Calculated properties

formula & symmetry & case & functional & remark & result & measured \\
\hline
BaMgTl2Cl6 & R-3 & - & MACE-MPA-0 (machine-learned potential) & - & bulk modulus 19 GPa & - \\
Li$_{6}$YLuAs$_{4}$ & C2/m & +3% biaxial strain in the (100) plane, other dimensions held & vdW-DF-cx & - & calculated smallest direct gap 0.153 eV & - \\
ScTiSnN & P$\bar{6}$m2 & - & BEEF-vdW & - & calculated band gap 0.00 eV & - \\
K4SeSO6 & P3m1, no. 156 & - & DFT-r2SCAN & - & static permittivity 8.2 & - \\
Zr8AgAuIn2 & C2/m & - & DFT-r2SCAN & - & mean distance from Ag to its 12 nearest neighbours 3.126 Å; mean distance from Au to its 12 nearest neighbours 3.120 Å & - \\
Nb5MoCN5 & P3m1 & - & PET-OMat-S (machine-learned potential) & - & lowest optical phonon at the zone centre (negative if imaginary) 85.50 cm⁻¹ & - \\
CsNaTeBr4Cl2 & C2 & - & DFT-HSE06 & without LO-TO splitting & top optical phonon 255 cm⁻¹ & - \\
Hf$_{3}$S$_{5}$Se & Cm & - & HSE06+D3(BJ) & - & calculated smallest direct gap 1.636 eV; hole mass (harmonic mean over directions) 0.530 m_e; shear modulus (Hill average) 32.60 GPa; Young's modulus (Hill average) 78.81 GPa; Poisson's ratio (Hill average) 0.209 & Hf3S5Se (alloy, P-3m1): band gap 1.73 eV (300 K, optical absorption edge) \\
CuAu-ordered CuInS2 & P-4m2 & +3% biaxial strain in the (110) plane, other dimensions held & SevenNet-l3i5+D3(BJ) (machine-learned potential) & - & lowest optical phonon at the zone centre (negative if imaginary) 64.74 cm⁻¹ & - \\
Fe$_{2}$PtPd & Cmmm & - & DFT-r2SCAN & - & calculated band gap 0.00 eV & - \\
MgCa$_{2}$F$_{6}$ & P$\bar{3}$1m & +3% uniaxial strain along [0001] & DFT-r2SCAN & - & energy relative to the unstrained cell 1.992 meV/atom; uniaxial stress, positive in tension 1.601 GPa & - \\
TiZn$_{2}$Sb & P4/mmm & - & DFT-PBEsol & without LO-TO splitting & top optical phonon 222 cm⁻¹ & - \\